When HfZrTiN3 in P3m1 is calculated with DFT (PBEsol), the average DOS within approximately ±0.4 eV of the Fermi level is 0.343 states/eV per atom.
We ran DFT (PBEsol) on the tetragonal PtRh (110) surface in P4/mmm, no. 123 (thickness t = 7.7 Å) and found that its mean NN distance is 2.672 Å, its distance between the top and bottom atomic planes of the slab is 5.646 Å and its shortest interatomic distance is 2.670 Å.
We ran HSE06+D3(BJ) on a freestanding sheet of CdI2-type MgI2 (3L) and found that its theoretical band gap is 4.5 eV.
We ran DFT (PBE) on In5Sb3 in I4/mmm and found that its ΔE_f is 0.1 eV atom⁻¹.
When a neutral titanium-site vacancy (next to 6 N) in monoclinic Ti5CN4 in C2/m, no. 12 (supercell size: 30 atoms) is calculated with r2SCAN meta-GGA, the average DOS within approximately ±0.4 eV of the Fermi level is 0.287 states/eV per atom.
When a silver substitutional on tungsten in orthorhombic Mo2WZrSi4 in Pmm2, no. 25 (1/4 substitution) is calculated with r2SCAN+SOC, the average DOS within approximately ±0.4 eV of the Fermi level is 0.458 states/eV per atom.
We ran PET-MAD-S 1.6 (machine-learned potential) on orthorhombic VTiSi4 in F222, no. 22 and found that its mean atomic volume is 13 Å³/atom.
We ran DFT (PBEsol) on tetragonal Cr2BiAgO8 in I-4, no. 82 and found that its mean atomic volume is 12 Å³/atom. Experimentally, it has a volume of 12.94 Å³/atom (diffraction).
We ran rSCAN on the PbFCl-type PrOCl (100) surface in P4/nmm, no. 129 (thickness t = 4.0 Å) (remark: doubtful: it includes the strain energy of another functional's geometry) and found that its specific surface energy is 0.4 J/m2.
When CuZn in R-3m is calculated with WC, the average DOS within approximately ±0.2 eV of the Fermi level is 0.269 states/eV per atom and the ⟨v_F⟩ is 11.67 10⁵ m/s.
We ran DFT (PBE) on rhombohedral CdGePAs in R3m, no. 160 and found that its theoretical band gap is 0.0 eV.
When rhombohedral PbSiGe2 in R3m, no. 160 is calculated with MACE-MPA-0 (machine-learned potential), the bulk modulus K is 47 GPa.